Benchmark for hexagonal Mg3BN3

### Lattice constant c
| source | value | notes |
|---|---|---|
| r2SCAN | 16 Å | calculated |
| HSE06 | 16.02 Å | calculated |
| PBEsol | 16.03 Å | calculated |
| PBE | 16.14 Å | calculated |
| measured | 16.035 Å | diffraction |

### Volume
| source | value | notes |
|---|---|---|
| PBE0 | 12.37 Å³/atom | calculated |
| HSE06 | 12.37 Å³/atom | calculated |
| mBEEF | 12.28 Å³/atom | calculated |
| MACE-MPA-0 (machine-learned potential) | 12.64 Å³/atom | calculated |
| AFQMC on the volume (with the RPA's size correction) | 12.49 Å³/atom | calculated |
| PBEsol | 12.4 Å³/atom | calculated |
| the RPA on the volume (on r²SCAN's orbitals) | 12.38 Å³/atom | calculated |
| r2SCAN | 12.37 Å³/atom | calculated |
| rSCAN | 12.27 Å³/atom | calculated |
| SOGGA | 12.35 Å³/atom | calculated |
| LDA | 11.99 Å³/atom | calculated |
| PBE | 12.68 Å³/atom | calculated |
| r²SCAN0 | 12.21 Å³/atom | calculated |
| r²SCANh | 12.3 Å³/atom | calculated |
| measured | 12.46 Å³/atom | diffraction |

### Density
| source | value | notes |
|---|---|---|
| derived from the RPA on the volume (on r²SCAN's orbitals) | 2.41 g/cm³ | calculated |
| r²SCAN0 | 2.44 g/cm³ | calculated |
| r²SCAN+rVV10 | 2.42 g/cm³ | calculated |
| HSE06 | 2.41 g/cm³ | calculated |
| r²SCANh | 2.42 g/cm³ | calculated |
| r2SCAN | 2.41 g/cm³ | calculated |
| PBEsol | 2.4 g/cm³ | calculated |
| PBE | 2.35 g/cm³ | calculated |
| PBE0 | 2.41 g/cm³ | calculated |
| measured | 2.39 g/cm³ | hexagonal, Mg3BN3(I), low-pressure phase |

### Lattice constant a
| source | value | notes |
|---|---|---|
| PBEsol | 3.533 Å | calculated |
| PBE | 3.563 Å | calculated |
| r2SCAN | 3.535 Å | calculated |
| HSE06 | 3.53 Å | calculated |
| measured | 3.545 Å | diffraction |